Computed values

compound & space group & system & theory & result & experiment \\
\hline
cubic Sc2O3 & Ia-3 & - & r²SCAN+U & mass density 3.85 g/cc & density = 3.91 g/cm³ (cubic, single crystal) \\
ordered CaGe₀.₅Si₀.₅O₃ & P2₁/c & - & HSE & calculated band gap Eg 4.71 eV & - \\
MoNb₁₁Sb₄ & P-4m2 & - & r²SCAN & mean atomic volume 18.2 Å^3/atom & - \\
Nb₂TaTe₅ & C2/m & - & r²SCAN+rVV10 & magnetic moment 0.00 Bohr magnetons per atom & - \\
Sc₂SiTi & I4/mmm & - & r²SCAN & formation energy from the elements -0.33 eV/atom & - \\
ordered MoOBr₀.₅Cl₂.₅ & P2₁ & - & r²SCAN+U+rVV10 & mean atomic volume 23.6 Å^3/atom & - \\
BeCN₂ & Pbcm & - & derived from r²SCAN and from AFQMC on cohesion (with the RPA's size correction) & AFQMC cohesive energy density 0.618 eV/Å³ & - \\
BN & F-43m & - & HSEsol & calculated direct gap Eg^dir 10.65 eV; mass density 3.58 g/cc; formation energy with respect to competing phases -1280 meV per atom & density = 3.49 g/cm³ (cubic (c-BN)); BN (hexagonal (layered), P63/mmc): smallest direct gap = 6.42 eV (film, 300 K, photocurrent excitation spectroscopy) \\
Ga₂O₅Si & P6₃/mmc & - & r²SCAN & formation energy from the elements -2.13 eV/atom & - \\
Bi6O4(SO4)S4 & P-1 & no spin & r²SCAN+rVV10 & mean atomic volume 17.6 Å^3/atom & - \\
Fe₂GaNi & P4/nmm & - & r²SCAN & mass density 8.50 g/cc; formation energy with respect to competing phases 2 meV per atom; cohesive energy Ec 4.41 eV/atom; DOS(EF) 0.52 per eV per atom & - \\
Nb4V12SiB9 & P4/mcc & (103) surface & r²SCAN & electron work function 4.25 eV & - \\
Zr3NbMo4N8 & Pm & (112) surface & r²SCAN & surface energy σ 1.92 J/m2 & - \\
GeNi₂V & P6₃/mmc & - & anisotropic Eliashberg theory in PBEsol & Tc (aniso. Eliashberg) 0.9 K & - \\
Co₂Ga₃ & I4/mmm & - & r²SCAN & mass density 7.90 g/cc; formation energy with respect to competing phases 70 meV per atom; cohesive energy Ec 3.72 eV/atom; DOS(EF) 0.41 per eV per atom & - \\
GdO & P21/m & - & r²SCAN & magnetic moment 0.00 Bohr magnetons per atom & - \\